Calculated properties

formula  space group  case  functional  result  experiment
GaNY3  Pm-3m, no. 221  +1.6% [001] uniaxial strain  r2SCAN  volume per atom 21.5 Å3/atom  -
CuS (copper(II) sulphide)  P63mc, no. 186  ε_biax = -1.2% in the (0001) plane  r2SCAN+D3(BJ)-ATM  volume per atom 16.8 Å3/atom  unstrained CuS (P63/mmc): volume = 17.04 Å³/atom (diffraction)
CHf4In2O  P-3m1, no. 164  -  r2SCAN  density 11.76 g/cm^3; mean nearest-neighbour distance 2.471 Å; lattice parameter a 3.262 Å; length of lattice vector c 14.89 Å; avg. NN distance at the Hf site (3 neighbors) 2.273 Å  -
C4Mn  Pnnm, no. 58  in the MnB4 lattice  PBEsol  mean nearest-neighbour distance 1.470 Å; C-site bond distance averaged over the first neighbor shell 1.827 Å  -
AsCa2I2Mg2P  P2/m, no. 10  -  r2SCAN  bulk modulus 36 GPa  -
4H-carborundum  P63mc, no. 186  -  PBEsol  theoretical VBM–CBM gap 2.11 eV  band gap = 3.26 eV (4H, below 5 K)
SrMg4O5  C2/m  -  MACE-MPA-0 (machine-learned potential)  volume per atom 11.6 Å3/atom  -
CaTeO4 (calcium tellurate)  P2/c, no. 13  -  G0W0+BSE  binding energy Eb of the lowest-energy direct exciton 1.012 eV; refractive index at λ = 589 nm from the Bethe–Salpeter equation 1.861  -